## ordered Mg0.5Zn0.5S0.75Se0.25 (Pm, monoclinic), under uniaxial strain of -1.6% in the [010] direction
HSE results
computed Eg (direct): 3.330 eV

## ordered Mg0.75Cd0.25Te (P-43m, cubic), at 4 GPa
PBEsol+D3 results
computed Eg (direct): 2.028 eV
experimental value: Mg0.75Cd0.25Te (alloy, F-43m): band gap = 2.8 eV (film)

## Ba2ZrPbO6 (Fm-3m), -0.5% uniaxial strain along [111]
MS0 results
computed Eg (direct): 2.594 eV

## B3As2Sb (I-4m2, tetragonal), at 5 GPa
HSE results
computed Eg (direct): 1.525 eV

## ScYAlN3 (P-3m1, trigonal)
MS0 results
computed Eg (direct): 1.580 eV

## Cd3STe2 (Imm2, orthorhombic), -3% biaxial strain parallel to (001), zero out-of-plane strain
DD-RSH-CAM results
computed Eg (direct): 1.759 eV

## Cd3SSeTe (Cm, monoclinic)
GGA-PBEsol results
computed Eg (direct): 0.427 eV

## ScCa2BiO6 (R3, rhombohedral)
GW (G₀W₀@HSE06) results
computed Eg (direct): 4.855 eV